Simulation summary

We ran DFT (r2SCAN) on tetragonal MoMn2GeN (P4/mbm) and found that its formation energy per atom is -0.28 eV per atom. When YNiSiN (P4/nmm) is calculated with DFT (r2SCAN), the formation energy per atom is -1.25 eV per atom. When tetragonal ordered Hf0.5Ti1.5Zn (P4mm) is calculated with DFT (r2SCAN), the formation energy per atom is -0.17 eV per atom. When K3Ce3PaS8 (R-3m) is calculated with r²SCAN+rVV10, the formation energy per atom is -2.08 eV per atom. We ran DFT (r2SCAN) on ThMgIr2H6 (R-3m) and found that its formation energy per atom is -0.54 eV per atom. When tetragonal Ni9PdAl2 (P4/mmm) is calculated with DFT (r2SCAN), the formation energy per atom is -0.25 eV per atom. When BiCl3 (P-31m) is calculated with r²SCAN+rVV10, the formation energy per atom is -1.20 eV per atom. In experiments on BiCl3 (phase not stated), the formation enthalpy is -379.1 kJ/mol (298 K). When orthorhombic Mg6Pd (Cmcm) is calculated with DFT (r2SCAN), the formation energy per atom is -0.24 eV per atom. In experiments on Mg6Pd (Mg6Pd intermetallic, F-43m), the formation enthalpy is -196 kJ/mol, or -0.2902 eV/atom (298 K, solution calorimetry in liquid Al). When tetragonal LaPdSn3 (I4mm) is calculated with DFT (r2SCAN), the formation energy per atom is -0.65 eV per atom. When orthorhombic La6Cu2Au (Immm) is calculated with DFT (r2SCAN), the formation energy per atom is -0.24 eV per atom. When Na2GeOS2 (Cmc21) is calculated with DFT (r2SCAN), the formation energy per atom is -1.33 eV per atom. We ran r²SCAN+rVV10 on rhombohedral CaGa2Sb2 (R-3m) and found that its formation energy per atom is -0.54 eV per atom. When orthorhombic CsYCdSe3 (Cmcm) is calculated with r²SCAN+rVV10, the formation energy per atom is -1.61 eV per atom. When tetragonal Ti2PtSi2 (P4/mbm) is calculated with DFT (r2SCAN), the formation energy per atom is -0.94 eV per atom. When Ba2Bi (P4/nmm) is calculated with r²SCAN+rVV10, the formation energy per atom is -1.00 eV per atom. When rhombohedral Tl2MnCr3F12 (R-3m) is calculated with r²SCAN+U, the formation energy per atom is -2.75 eV per atom.